First-principles data

MACE-MPA-0 (machine-learned potential) gives SrFe$_2$SiP (space group I4mm, #107) a lowest optical phonon frequency at Γ (imaginary shown as negative) of 141.5 cm^-1. r²SCAN+D3(BJ) gives RbKLi2Se2 (space group P4mm) (-3% biaxial strain in the (110) plane) an energy difference ΔE with respect to the unstrained lattice of 9.694 meV/atom and a mean in-plane stress σ$_∥$ (positive = tensile) of -2.238 GPa. r²SCAN+D3(BJ) predicts that orpiment (As2S3) (space group P21/c) has an a-axis length of 4.290 Å, a b lattice parameter of 9.626 Å, a lattice constant c of 12.18 Å, a volumetric mass density of 3.460 g/cm³, a nearest-neighbor distance averaged over all atoms of 2.266 Å and a ∠(a, c) of the conventional cell of 110.1 deg. In experiments on it, a = 4.22, b = 9.57, c = 11.46 Å (monoclinic layered orpiment, powder XRD, on the paper's own axes) and the density is 3.48 g/cm³ (orpiment). PBE0 predicts that K2BiOF5 (space group I4mm) (remark: without LO-TO splitting) has a top zone-centre optical mode of 699 cm^-1. vdW-DF-C09 gives MgZrNi$_4$ (space group F$\bar{4}$3m, #216) an average volume per atom of 12.9 Å³ per atom. r2SCAN meta-GGA gives kotulskite (palladium monotelluride) (space group P6$_3$/mmc, #194) (uniaxial [1$\bar{1}$00] strain of +2.4%) a lattice constant c of 5.715 Å, a volumetric mass density of 8.901 g/cm³, a nearest-neighbor distance averaged over all atoms of 2.796 Å, a d$_{min}$(Pd–first shell) of 2.796 Å, a longest Pd bond length in the first coordination shell of 2.857 Å and a strain averaged over the two transverse directions of -0.970 %. When unstrained PdTe (NiAs type, P63/mmc) is measured, a = 4.152, c = 5.67 Å. When unstrained PdTe (kotulskite, nickeline type, P63/mmc) is measured, the density is 9.18 g/cm³. PBEsol+U gives SrVF6 (space group R-3m) (+1% biaxial strain in the (11-20) plane) a theoretical E$_g$ of 1.86 eV. r2SCAN meta-GGA gives Ca2AuBi (space group Fm-3m) (-1.5% biaxial strain in the (001) plane) an energy difference ΔE with respect to the unstrained lattice of 4.347 meV/atom and a mean in-plane stress σ$_∥$ (positive = tensile) of -1.740 GPa.